Computed values

With PBEsol+SOC, we obtain for FePt2Ag in P4/mmm, #123 a net spin moment of 0.86 μB per atom.
With r²SCAN, we obtain for PbSn2HgSe4 in Imma, #74 (46% unlike-species pairs, Imma ordering) (remark: doubtful) a density of states within about 0.4 eV of the Fermi energy of 0.271 states/eV per atom.
With LDA, we obtain for LiZrRhSn in F-43m, #216 a V/N of 16.0 Å³/atom.
With r²SCAN, we obtain for C15 ScNi2 a V/N of 13.4 Å³/atom. In experiments on ScNi2 (Fd-3m), the volume is 13.84 Å³/atom (diffraction).
With TASK, we obtain for Cu2InGaS4 in I-42m, #121 (3 GPa) a calculated minimum vertical band gap of 1.268 eV.
Calculations on scandium monotelluride in P6_3/mmc, #194 with r²SCAN yield a lattice parameter a of 4.131 angstrom, a cell parameter along the c axis of 13.75 angstrom, a mass density of 5.640 g/cm^3, a mean nearest-neighbor separation of 2.919 angstrom, a minimum distance from Te to its nearest neighbors of 2.898 angstrom and a longest Te–neighbour distance in the first coordination sphere of 2.983 angstrom. In the lab, it shows a = 4.097, c = 13.602 Å (293 K, diffraction). In the lab, ScTe (hexagonal, P63/mmc) shows a density of 5.65 g/cm³ (298 K).
With AM05, we obtain for Pt4Ag3Sn in I4/mmm, #139 (+2.4% (110) biaxial strain) a calculated E_gap of 0.00 eV.
Calculations on Ba3FeSn2O9 in P-3m1, #164 (ε = +1.6% along [11-20], all other strain components zero) with r²SCAN yield a mean nearest-neighbor separation of 2.184 angstrom, a minimum distance from Fe to its nearest neighbors of 1.958 angstrom and a longest Fe–neighbour distance in the first coordination sphere of 2.001 angstrom.
Calculations on Hf2N2O in C2/m, #12 (+2% biaxial strain in (001), no Poisson relaxation) with PET-OMat-S+D3(BJ) (machine-learned potential) yield a ΔE vs. the undeformed cell of 14.34 meV/atom and an average in-plane stress (σxx + σyy)/2 (tensile > 0) of 9.331 GPa.
With HSE12s, we obtain for MnNiSe2O8 in P-3m1, #164 (remark: not the ground state) a calculated E_gap of 5.00 eV.
Calculations on Sr4CaZn in P4/mmm (-1.2% biaxial strain in the (001) plane) with PET-MAD-S 1.6 (machine-learned potential) yield a ΔE vs. the undeformed cell of 1.072 meV/atom and an average in-plane stress (σxx + σyy)/2 (tensile > 0) of -0.327 GPa.
Calculations on PtNi in R-3m (spins alternating (11-20) planes) with PBEsol yield a density of states within about 0.4 eV of the Fermi energy of 1.901 states/eV per atom, a highest spin magnetic moment among all atomic sites of 0.323 Bohr magnetons and a ΔE relative to the ferromagnetic (FM) start of 52.33 meV per Ni atom. Experiment gives Ni0.5Pt0.5 (alloy, Fm-3m) an ordered moment of 0.28 μB (for Ni, magnetic diffuse neutron scattering).